| Compound | Space group | Case | Theory | Remark | Result | expt. |
|---|---|---|---|---|---|---|
| Mg5PdIn | P4/mmm | Ag substituting for In, 1 in 4 | GGA-PBEsol | - | substitution energy 0.20 eV | - |
| zinc blende AlAs(110) surface | - | film thickness 6.0 Å | r²SCAN | - | computed energy gap 0.62 eV | bulk AlAs (F-43m): band gap = 2.16 eV |
| Ca2PF | Pmmn | - | PET-MAD-S 1.6 (machine-learned potential) | - | volume 21.4 Å^3/atom | - |
| Ba2MgP2 | Ibam | neutral native Mg interstitial, 30-atom simulation cell, with respect to the elemental phases | r2SCAN+SOC | doubtful: it includes the strain energy of another functional's geometry | formation enthalpy 1.88 eV | - |
| Ti2Rh(110) surface | I4/mmm | film thickness 8.6 Å | HISS | doubtful: it includes the strain energy of another functional's geometry | E_surf 2.48 J/m2 | - |
| FeRh2In | Fm-3m | (110) surface, 6.5 Å film | HSE12s | - | electron work function 4.35 eV | - |
| ordered InAs0.8Sb0.2(100) surface | Imm2 | film thickness 8.7 Å | r²SCAN | - | valence band maximum below the vacuum level 5.06 eV | - |
| SrPd12 | Immm | substitutional Cu on the Pd site (site 2 of 3), 1 out of 24 | r²SCAN | - | N(E) within ~0.4 eV of EF 1.200 states/eV per atom | - |
| HfTiNbTe6 | Cm | - | LDA | - | N(E) within ~0.4 eV of EF 0.566 states/eV per atom | - |
| Al4GaP2As3 | Cm | - | r²SCAN | - | crystallographic density Dx 3.530 g/cc; mean nearest-neighbour distance 2.401 Å; cell parameter a 20.55 Å; b 3.954 Å; cell parameter along the c axis 5.586 Å; β (conventional cell) 105.8 degrees | - |
| Ba4Cu2Au | C2/m | - | GGA-PBEsol | - | volume 36.5 Å^3/atom | - |
| γ-TiAl | P4/mmm | Fe substituting for Al, 25% Fe | PBEsol+DMFT | - | largest local d moment surviving at long times in the paramagnet 1.237 Bohr magnetons; max. instantaneous d moment 2.124 Bohr magnetons | - |
| LiCdI3 | C2/m | 2D sheet, N = 2 layers | r2SCAN-L | - | valence band maximum below the vacuum level 6.49 eV | - |
| Hf2CSn | R3m | neutral Hf-site vacancy (site 1 of 2), 28-atom supercell | GGA-PBEsol | - | N(E) within ~0.4 eV of EF 0.341 states/eV per atom | - |
| Sc5Pd4Al | P4/mmm | (110) surface, 4.6 Å film | MACE-MPA-0 (machine-learned potential) | - | E_surf 1.10 J/m2 | - |
| 3R-LaCuO2 | - | substitutional Te on the Cu site, x_Te = 25% | r²SCAN | - | cell parameter a 3.870 Å; cell parameter along the c axis 17.37 Å; ⟨dNN⟩ (dopant site, 2-fold coordination) 2.134 Å; relative variation of the volume per atom 3.797 % | - |